First-principles data

Sr<sub>3</sub>Au<sub>2</sub>Al<sub>7</sub> [R-3m]; DFT (r2SCAN); calculated energy band gap 0.00 eV
WMo2O6 [P42/mnm], (001) surface, 8.1 Å film; r2SCAN+rVV10; calculated energy band gap 0.00 eV
Hf<sub>4</sub>SnSe<sub>9</sub>Te [Cm], 2D sheet, 1L; HSE06+D3; calculated energy band gap 0.66 eV
BaGdO<sub>2</sub> [R-3m], (11-20) face, thickness t = 7.1 Å; hybrid DFT (HSE06); calculated energy band gap 0.00 eV
TiCu<sub>2</sub> [Cmcm], (010) face, thickness t = 11.3 Å; DFT (r2SCAN); calculated energy band gap 0.00 eV
CsCl-type neptunium arsenide [Pm-3m], (110) face, thickness t = 7.3 Å; DFT (r2SCAN); calculated energy band gap 0.00 eV
germanium phosphide (GeP) [R3m], 2D sheet, 1L; BEEF-vdW; calculated energy band gap 1.57 eV [experiment: bulk GeP (C2/m): band gap 0.9 eV]
La<sub>2</sub>YSb<sub>2</sub> [P4/mbm]; HSE12+SOC; calculated energy band gap 0.00 eV
TiVC [I4<sub>1</sub>md]; DFT (r2SCAN); calculated energy band gap 0.00 eV
BaSrCdPBi [Cmc2<sub>1</sub>]; DFT-PBEsol (remark: doubtful: the gap is so narrow that the bands may be crossed or inverted); calculated energy band gap 0.05 eV
HfZrCS [R3m], (11-20) face, thickness t = 6.7 Å; HISS; calculated energy band gap 0.00 eV
NiPt [I4<sub>1</sub>/amd], (001) face, thickness t = 5.7 Å; DFT (LDA); calculated energy band gap 0.00 eV [experiment: bulk Pt0.5Ni0.5 (alloy, disordered fcc, Fm-3m): band gap 0 eV (a metal, no gap)]
Y<sub>2</sub>Fe<sub>3</sub>Al [P6<sub>3</sub>/mmc], (10-10) face, thickness t = 13.4 Å; DFT (r2SCAN); calculated energy band gap 0.00 eV
Pt<sub>3</sub>Ni<sub>4</sub> [Immm], (010) face, thickness t = 3.6 Å; PBEsol+DMFT; calculated energy band gap 0.00 eV
CaNiSi<sub>2</sub>, (11-20)-oriented film, ca. 8 Å thick, in the ordered crystal's own setting; hybrid DFT (HSE06); calculated energy band gap 0.00 eV
TaNb<sub>2</sub>Ge<sub>2</sub> [P4/mbm]; rev-vdW-DF2; calculated energy band gap 0.00 eV